First-principles data

Ag2PbAsI (P3m1), biaxially strained by +1.5% in the (0001) plane, cell otherwise fixed | MACE-MPA-0 (machine-learned potential) (remark: without LO-TO splitting) | highest zone-center phonon 169 cm⁻¹
rock-salt SrTe (Fm-3m) | DFT-r2SCAN (remark: without LO-TO splitting) | highest zone-center phonon 117 cm⁻¹
Mn3GaP (Pm-3m) | SevenNet-l3i5 (machine-learned potential) (remark: not the ground state; without LO-TO splitting) | highest zone-center phonon 580 cm⁻¹
Cd2SSe (P3m1), +1% uniaxial strain along [0001] | DFT (LDA) (remark: without LO-TO splitting) | highest zone-center phonon 272 cm⁻¹
BaLaInO4 (I4mm) | SevenNet-0 (machine-learned potential) (remark: without LO-TO splitting) | highest zone-center phonon 595 cm⁻¹
CdInAlO4 (R3m) | DFT-PBE (remark: without LO-TO splitting) | highest zone-center phonon 649 cm⁻¹
KLaSn2O6 (Fm-3m) | DFT-PBE (remark: without LO-TO splitting) | highest zone-center phonon 785 cm⁻¹
AuCuCo2As2 (P-4m2) | PET-OMat-S (machine-learned potential) (remark: without LO-TO splitting) | highest zone-center phonon 265 cm⁻¹
CsCl (F-43m) | DFT-PBEsol (remark: without LO-TO splitting) | highest zone-center phonon 111 cm⁻¹; vs measured: CsCl (Pm-3m): highest zone-centre phonon = 101 cm⁻¹ (film, far-infrared transmission)
TaS2, two-dimensional crystal, isotropic in-plane strain of +2% | DFT-PBEsol (remark: without LO-TO splitting) | highest zone-center phonon 388 cm⁻¹
Pb4HgSeTe4 (R3m) | PET-OMat-S (machine-learned potential) (remark: without LO-TO splitting) | highest zone-center phonon 123 cm⁻¹
SnSi5Ge6 (C2), biaxially strained by +2% in the (010) plane, cell otherwise fixed | GFN1-xTB (tight binding) (remark: without LO-TO splitting) | highest zone-center phonon 316 cm⁻¹
Ta2PtCu (P4/mmm) | DFT-PBE (remark: without LO-TO splitting) | highest zone-center phonon 178 cm⁻¹
WO3 (Pm-3m), +2.4% axial strain along [111] at fixed cross-section | MACE-MPA-0 (machine-learned potential) (remark: without LO-TO splitting) | highest zone-center phonon 557 cm⁻¹
Pb4Sn3Ge (P-43m) | MACE-MPA-0 (machine-learned potential) (remark: without LO-TO splitting) | highest zone-center phonon 144 cm⁻¹
TlBiS2 (R-3m), -3.6% uniaxial strain along [11-20], other dimensions held | DFT (LDA) (remark: without LO-TO splitting) | highest zone-center phonon 252 cm⁻¹
SnSe (Cmcm), -1.5% axial strain along [100] at fixed cross-section | rVV10 (remark: without LO-TO splitting) | highest zone-center phonon 153 cm⁻¹
TaFe2Al (Fm-3m), on the lattice of CrFe2Al | PET-OMat-S (machine-learned potential) (remark: without LO-TO splitting) | highest zone-center phonon 414 cm⁻¹
cubic BaZrO3, P = 4 GPa | MACE-MPA-0 (machine-learned potential) (remark: without LO-TO splitting) | highest zone-center phonon 509 cm⁻¹; vs measured: BaZrO3 (cubic perovskite, Pm-3m) at ambient pressure: highest zone-centre phonon = 516 cm⁻¹ (single crystal, infrared reflectivity with Kramers-Kronig analysis)
CrN (P63/mmc), cell parameters taken from WN | PET-OMat-S (machine-learned potential) (remark: without LO-TO splitting) | highest zone-center phonon 305 cm⁻¹; vs measured: CrN (Fm-3m): highest zone-centre phonon = 403 cm⁻¹ (film, 300 K, far-infrared ellipsometry)
Pd2GeSi (P21) | PET-OMat-S (machine-learned potential) (remark: without LO-TO splitting) | highest zone-center phonon 304 cm⁻¹
AgPd2Sn (F-43m) | PET-OMAD-S (machine-learned potential) (remark: without LO-TO splitting) | highest zone-center phonon 178 cm⁻¹
GaAlP2 (P-4m2), -0.75% [100] uniaxial strain | DFT-PBE (remark: without LO-TO splitting) | highest zone-center phonon 426 cm⁻¹
TiNF (F-43m) | PET-MAD-S 1.6+D3(BJ) (machine-learned potential) (remark: without LO-TO splitting) | highest zone-center phonon 558 cm⁻¹